Computed values

Task: estimate the DFT-r2SCAN result for CaLaSb2 [R-3m].
Answer: bulk modulus B 42 GPa

Task: estimate the DFT-r2SCAN result for rhombohedral TiTa₂C₂ [R-3m].
Answer: net spin moment 0.0 Bohr magnetons per atom

Task: estimate the HSEsol result for AcB3C3 [Pm-3n].
Answer: ΔEf -0.1 eV/atom

Task: estimate the RPBE result for the (010) surface of Pd3Sn2Ge [P21/c].
Answer: Ead of C using RPBE 3.81 eV, RPBE adsorption energy of CH₃ 0.51 eV and E_ads(C) − E_ads(CH₃) (RPBE) 3.31 eV

Task: estimate the DFT-r2SCAN result for cubic NiPd₇ [Fm-3m].
Answer: ρ_calc 11.48 g/cc

Q: What does DFT-r2SCAN give for MgBeC [P4/nmm]?
A: The net spin moment is 0.0 Bohr magnetons per atom.

Task: estimate the DFT-r2SCAN result for rock-salt CaO [Fm-3m] (no spin).
Answer: ρ_calc 3.39 g/cc and E_coh 5.68 eV/atom
In experiments on CaO (Fm-3m), the cohesive energy is 254.7 kcal/mol (experimental atomization energy per formula unit). In experiments on CaO (lime, cubic, Fm-3m), the density is 3.32 g/cm³.

Q: What does DFT-HSE06 give for rhombohedral GeTaF₉ [R-3]?
A: The computed direct gap Eg^dir is 7.13 eV.

Q: What does DFT-HSE06 give for monoclinic Na₂GeSe₃ [P2₁/c]?
A: The computed band gap Eg is 2.7 eV.
Experiment gives it a band gap of 2.6 eV (absorption edge in optical transmission).

Task: estimate the DFT-HSE06 result for monoclinic IrSiSe [P2₁/c].
Answer: computed direct gap Eg^dir 1.75 eV

Q: What does DFT-r2SCAN give for tetragonal Mn₃CoSi₆ [P-4c2]?
A: The ρ_calc is 5.39 g/cc, the formation energy ΔEcp relative to the most competing phases is 155 meV atom⁻¹, the E_coh is 4.40 eV/atom and the density of states at the Fermi energy is 0.36 per eV per atom.

Q: What does HSE06 with spin-orbit coupling where it matters, at 300 K give for Hf3GeO8 [P-43m] (carriers: electrons)?
A: The m*_DOS,e (HSE06) is 2.45 m_0.

Q: What does DFT-r2SCAN give for the (10-12) surface of BaIr2O6 [P-31m]?
A: The surface energy σ is 0.8 J m⁻².

Task: estimate the RPBE result for a (1 0 1)-oriented surface of orthorhombic HoPd₂Ge [Pnma].
Answer: Ead of C using RPBE 3.15 eV, RPBE adsorption energy of CH₃ 0.58 eV and E_ads(C) − E_ads(CH₃) (RPBE) 2.58 eV

Q: What does DFT-r2SCAN give for a (0001)-oriented surface of rhombohedral ScNi₃ [R-3m]?
A: The surface energy σ is 2.1 J m⁻².

Task: estimate the DFT-r2SCAN result for Mg3SeS2 [Immm].
Answer: cell volume per atom 18 Å³/atom